First-principles data

DFT-r2SCAN run on Ta₅AlP₂ (I4/mcm, No. 140) finished: volume = 15.8 Å³/atom
DFT-r2SCAN run on Zr₃Pd₂Zn₇ (R-3m, No. 166) finished: plasma frequency = 3.45 eV, rms Fermi velocity = 3.73 ×10⁵ m/s, resistivity times mean free path = 16.3 ×10⁻¹⁶ Ω m², lowest plasma frequency = 3.32 eV, highest plasma frequency = 3.70 eV, resistivity times mean free path along best axis = 14.9 ×10⁻¹⁶ Ω m²
DFT-r2SCAN run on Ni5Ga2Al (Cmmm) finished: electrons per atom (filled shells, Al 3p) = 2.4, band centre from the Fermi level (filled shells, Al 3p) = -4.65 eV
DFT-r2SCAN run on Pr₂SbO₅F (P2₁/c, No. 14) finished: bulk over shear modulus = 2.37, longitudinal sound speed = 5.85 km/s, transverse sound speed = 3.04 km/s, mean sound speed = 3.40 km/s, Debye temperature = 428 K, minimum lattice thermal conductivity = 1.2 W/(m K)
r2SCAN+rVV10 run on C₄H₁₂N₁₀O₈ (P-1, No. 2) finished: electrons per atom (filled shells, N 2p) = 3.1, band centre from the valence band top (filled shells, N 2p) = -6.23 eV
DFT-HSE06 run on Fr₅Pt₃N₃ (P-62m, No. 189) finished: computed band gap = 0.00 eV
DFT-r2SCAN run on Sc₂Ru₅ZnB₂ (P4/mbm, No. 127) finished: plasma frequency = 3.97 eV, rms Fermi velocity = 3.13 ×10⁵ m/s, resistivity times mean free path = 11.7 ×10⁻¹⁶ Ω m², lowest plasma frequency = 2.39 eV, highest plasma frequency = 6.00 eV, resistivity times mean free path along best axis = 5.93 ×10⁻¹⁶ Ω m²
r2SCAN+rVV10 run on Na₄ThSe₄ (C2/m, No. 12) finished: hole mass (along b) = 0.63 m_e, hole mass (at 13° from the normal to the ab plane) = 3.0 m_e, hole mass (at 13° from a) = 8.8 m_e
DFT-r2SCAN run on LaYRu₂Si₄ (Pm, No. 6) finished: states at the Fermi level = 0.41 per eV per atom
DFT-r2SCAN run on MoNi4Pt3 (I4/mmm) finished: states at Fermi level with spin-orbit coupling = 0.97 per eV per atom
DFT-r2SCAN run on Y₃Ir₈Cu (R3m, No. 160) finished: plasma frequency = 3.11 eV, rms Fermi velocity = 2.78 ×10⁵ m/s, resistivity times mean free path = 15.1 ×10⁻¹⁶ Ω m², lowest plasma frequency = 2.89 eV, highest plasma frequency = 3.21 eV, resistivity times mean free path along best axis = 14.3 ×10⁻¹⁶ Ω m²
DFT-r2SCAN run on Pd4InGe (Pnma) finished: resistivity times mean free path along worst axis = 17.0 ×10⁻¹⁶ Ω m²
r2SCAN+U run on Fe5Ge3O12 (Fdd2) finished: net moment = 0.00 μB/atom
DFT-r2SCAN run on Ho₃Cu₄Sn₄ (Immm, No. 71) finished: volume = 20.2 Å³/atom
r2SCAN+rVV10 run on CsRbBeI₄ (P2₁/m, No. 11) finished: electrons per atom (filled shells, Cs 5p) = 6.0, band centre from the valence band top (filled shells, Cs 5p) = -7.35 eV, electrons per atom (filled shells, Rb 4p) = 6.0, band centre from the valence band top (filled shells, Rb 4p) = -9.81 eV, electrons per atom (filled shells, I 5p) = 5.4, band centre from the valence band top (filled shells, I 5p) = -1.15 eV
r2SCAN shifted to the HSE06 gap run on Cu2ZnSiSe2S2 (C2) finished: refractive index at 589 nm (at 23° from c) = 2.82, refractive index at 589 nm (along b) = 2.84, refractive index at 589 nm (at 49° from a) = 2.91
DFT-r2SCAN run on La₂NiIr₃Al₄ (P-4m2, No. 115) finished: interband ε2 (0.5 eV) = 67, interband ε2 (0.75 eV) = 45, interband ε2 (1 eV) = 30, interband ε2 (1.25 eV) = 22, interband ε2 (1.5 eV) = 22, interband ε2 (2 eV) = 18
DFT-r2SCAN run on Mg₃IrGa (Pmmn, No. 59) finished: colour CIELAB (L*) = 80, colour CIELAB (a*) = -5, colour CIELAB (b*) = 0.00, colour CIELAB (C*) = 5
DFT-r2SCAN run on MgSiTeO₆ (P-31c, No. 163) finished: bulk over shear modulus = 1.65, longitudinal sound speed = 7.36 km/s, transverse sound speed = 4.26 km/s, mean sound speed = 4.72 km/s, Debye temperature = 648 K, minimum lattice thermal conductivity = 1.9 W/(m K)
DFT-r2SCAN run on In2Ga4O9 (P-3c1) finished: electron density of states mass = 0.23 m_e, effective density of conduction states at 300 K = 2.7e+18 per cm³, distance to the next conduction band = 1.42 eV, hole mass = 4.1 m_e, hole density of states mass = 13 m_e, effective density of valence states at 300 K = 1.2e+21 per cm³
DFT-r2SCAN run on PrIrGe (Pnma, No. 62) finished: nearest neighbours (Ir–Ge) = 2.51 Å, nearest neighbours (Pr–Ir) = 3.04 Å
DFT-r2SCAN run on La₃Co₃Sn (P6₃/m, No. 176) finished: states at the Fermi level per eV per atom of its element (La 5d) = 0.63, states at the Fermi level per eV per atom of its element (La 4f) = 0.069, states at the Fermi level per eV per atom of its element (Co 3d) = 0.62, states at the Fermi level per eV per atom of its element (Sn 5s) = 0.024, states at the Fermi level per eV per atom of its element (Sn 5p) = 0.47
DFT-HSE06 run on Ag₇IrF₁₂ (P-1, No. 2) finished: sizes of the largest moments within atomic spheres (Ir) = 0.53 μB, sizes of the largest moments within atomic spheres (Ag) = 0.26 μB
r2SCAN+U run on RbBaMnO₄ (Pnma, No. 62) finished: elastic constant (C44) = 14.4 GPa, elastic constant (C55) = 26.7 GPa, elastic constant (C66) = 27.4 GPa
DFT-HSE06 run on Cd₂SnSiAs₄ (I-42m, No. 121) finished: computed least direct gap = 0.15 eV, computed band gap with spin-orbit coupling = 0.00 eV
r2SCAN+U run on Ni₆OF₁₁ (Pm, No. 6) finished: volume = 11.1 Å³/atom
DFT-r2SCAN run on Cu₅Zn₈ (I-43m, No. 217) finished: shear modulus = 68.5 GPa, Young's modulus = 174 GPa, Poisson ratio = 0.27, density = 8.37 g/cm³, hydrostatic bulk modulus = 126 GPa, universal anisotropy index = 0.05; vs experiment: bulk modulus = 121 GPa (synchrotron powder XRD in a diamond anvil cell to 50 GPa); Cu5Zn8 (I-43m): Young's modulus = 186.8 GPa (polycrystal, film, nanoindentation)
DFT-r2SCAN run on Y₂Mg₃In (Fmmm, No. 69) finished: magnetisation = 0.050 T, spin polarisation at Fermi level = 7 %
r2SCAN+rVV10 run on Fr₅AuO₂Te (P4/mmm, No. 123) finished: mean electron mass = 0.50 m_e
DFT-r2SCAN run on PdZn₂ (Cmcm, No. 63) finished: mean Bader basin volume (Pd) = 17.4 Å³, mean Bader basin volume (Zn) = 12.2 Å³
DFT-r2SCAN run on Y₂MgZn₃Ga₄ (P-4m2, No. 115) finished: field gradient Vzz (Y) = 4.34 ×10²¹ V/m², field gradient's asymmetry (Y) = 0.41, field gradient Vzz (Mg) = -0.81 ×10²¹ V/m², field gradient's asymmetry (Mg) = 0.00, quadrupole coupling size (Mg) = 3.89 MHz, highest NQR line (Mg) = 1.17 MHz
DFT-r2SCAN run on SrNiSi (P2₁3, No. 198) finished: mean Bader basin volume (Sr) = 19.3 Å³, mean Bader basin volume (Ni) = 20.2 Å³, mean Bader basin volume (Si) = 22.7 Å³